Formula, Symmetry, Case, Method, Remark, Result, experiment
SnSi₃, "R3m, no. 160", "point defect P_Si (next to 3 Si and 1 Sn), biaxial ε∥ = +3% in (0001) ({111} in cubic indices), 1/21 substitution", DFT (LDA), doubtful, net μ_spin per cell 0.000 Bohr magnetons; largest atomic spin magnetic moment 0.000 Bohr magnetons, -
In₂GaAlO₆, "R3, no. 146", -, DFT (LDA), -, calculated largest eigenvalue gap in the neighborhood of the Fermi level 1.695 eV; calculated ε(lowest unoccupied) − ε(highest occupied) 1.695 eV, -
Mg₅ZnO₆, "P31m, no. 157", "point defect Ga_Mg (site 2 of 2), doped with 6.67% gallium", DFT-PBE, -, "lattice parameter along the a axis 5.730 angstrom; unit cell dimension c 5.202 angstrom; ⟨dNN⟩ (dopant site, 4-fold coordination) 1.922 angstrom; relative variation of the volume per atom 1.069 %", -
CsGaS₂-mC16, -, "(001) surface plane, 5.5 Å slab", DFT-PBE, -, surface energy γ 0.33 J m⁻², -
CaMg₂Sb₂, "P-3m1, no. 164", -, DFT-PBE, -, lattice parameter along the a axis 4.689 angstrom; unit cell dimension c 7.583 angstrom; crystal density 3.821 g/cc; average nearest-neighbour interatomic distance 2.951 angstrom; smallest interatomic separation 2.869 angstrom, "a = 4.66, c = 7.58 Å (diffraction), density 3.95 g/cm³ (Al2CaSi2 type, direct density measurement)"
Zr₅C₂N₃, "R-3m, no. 166", "point defect Cl_C, 1/8 substitution", PET-OMAD-S (machine-learned potential), -, substitution energy E_sub 1.44 eV, -
cesium lead trichloride, "Amm2, no. 38", -, DFT-PBE, -, calculated band gap Eg 2.38 eV, -
TiSi₂O₆, "C222, no. 21", "neutral point defect V_Si, calculated in a cell of 36 atoms", vdW-DF-cx, -, calculated largest eigenvalue gap in the neighborhood of the Fermi level 2.634 eV; calculated ε(lowest unoccupied) − ε(highest occupied) 2.634 eV, -
HfZrS4, P2/m, -, PBE+D3(BJ), -, average volume per atom 21.7 Å³ per atom, -
rock-salt yttrium mononitride, "Fm-3m, no. 225", "(110) surface plane, 5.2 Å slab", DFT-PBE, -, average nearest-neighbour interatomic distance 2.374 angstrom; separation of the film's two opposite outermost atomic planes 3.288 angstrom; smallest interatomic separation 2.360 angstrom, -
InGaAl₃P₂As₃, "Cm, no. 8", -, MACE-MPA-0 (machine-learned potential), -, average volume per atom 23.4 Å³ per atom, -
PbCaO₂, "Pmma, no. 51", "(100) surface plane, 4.9 Å slab", LAK, -, electron affinity 1.35 eV, -
LiAg₃O₂, "Ibam, no. 72", "point defect Cd_Li, 1/4 substitution", AM05, -, substitution energy E_sub 2.30 eV, -
Sc₂Au₂SnGe, "P-4m2, no. 115", "neutral point defect V_Sc (site 1 of 2), calculated in a cell of 24 atoms", rev-vdW-DF2, -, calculated largest eigenvalue gap in the neighborhood of the Fermi level 0.345 eV; calculated ε(lowest unoccupied) − ε(highest occupied) 0.000 eV, -
silicon ditelluride, -, "neutral point defect V_Si in a sheet, calculated in a cell of 36 atoms", DFT-PBE, doubtful, electronic DOS in a window of about ±0.4 eV centered on the Fermi energy 0.529 states/eV per atom, -
Ag3Pt, Pm-3m, -, DFT (LDA), doubtful, electronic DOS in a window of about ±0.2 eV centered on the Fermi energy 0.291 states/eV per atom, -
fergusonite yttrium tantalate, "C2/c, no. 15", "neutral point defect V_Ta, calculated in a cell of 24 atoms", DFT-PBE, -, mean outward relaxation of the nearest neighbours around the defect 0.199 angstrom; maximum atomic displacement in the host lattice 0.379 angstrom, -
Nb7MoN8, Pmm2, "neutral Nb vacancy (site 5 of 5), 32-atom cell", rev-vdW-DF2, -, electronic DOS in a window of about ±0.4 eV centered on the Fermi energy 0.291 states/eV per atom, -
PZT 50/50, "Amm2, no. 38", "(010) surface plane, 8.0 Å slab", DFT (LDA), -, ionization potential (IP) 5.29 eV, -
GeSi7, R3, "As substituting for Ge, 1 in 4", WC, -, electronic DOS in a window of about ±0.4 eV centered on the Fermi energy 0.188 states/eV per atom, -
beta-molybdenum disilicide, -, "(0001) surface plane, 13.1 Å slab", DFT-r2SCAN, doubtful: it includes the strain energy of another functional's geometry, surface energy γ 2.13 J m⁻², -
willemite-II silicon nitride, -, "neutral point defect Liᵢ, calculated in a cell of 28 atoms", DFT (LDA), doubtful, net μ_spin per cell 0.024 Bohr magnetons; largest atomic spin magnetic moment 0.000 Bohr magnetons, -
ZnCd2Se2Te, P3m1, "neutral Zn-on-Te antisite, 24-atom cell, from the pure elements", revTPSS, doubtful: it includes the strain energy of another functional's geometry, defect formation energy 3.53 eV, -
zinc-blende SnGe, -, "(110) surface plane, 8.8 Å film with H-terminated surfaces", AM05, -, electron affinity 3.78 eV, -
Au₂PdSn₃, "P-3m1, no. 164", -, DFT (LDA), -, electronic DOS in a window of about ±0.4 eV centered on the Fermi energy 0.380 states/eV per atom, -
MgCuO2, Pmn21, "(100) surface, 8.3 Å film", DFT-PBE, -, electronic DOS in a window of about ±0.2 eV centered on the Fermi energy 0.553 states/eV per atom; spin polarisation of the electronic states near the Fermi level -35.73 %; largest atomic spin magnetic moment 0.365 Bohr magnetons, -
Sb₃In₂, "P-3m1, no. 164", -, DFT-PBE, -, average volume per atom 30.8 Å³ per atom, -
LaYNb₂O₈, "C2, no. 5", -, DFT-PBEsol, -, crystal density 5.844 g/cc; average nearest-neighbour interatomic distance 1.963 angstrom; lattice parameter along the a axis 7.119 angstrom; b 11.16 angstrom; unit cell dimension c 5.111 angstrom; conventional unit cell angle β 130.7 deg, -
CdHg3Zn4Se8, R3m, -, DFT (LDA), -, average volume per atom 24.4 Å³ per atom, -
ferrous selenide, "P6₃/mmc, no. 194", "(11-20) surface plane, 5.6 Å slab", MACE-MPA-0 (machine-learned potential), -, surface energy γ 0.52 J m⁻², -
In2AlAs3, I-4m2, "Se substituting for As (next to 2 Al and 2 In), 1 in 15", DFT-PBEsol, -, substitution energy E_sub 0.16 eV, -
CdZnSe₂, "P3m1, no. 156", "(11-20) surface plane, 4.1 Å slab", PW91, doubtful: it includes the strain energy of another functional's geometry, surface energy γ 0.19 J m⁻², -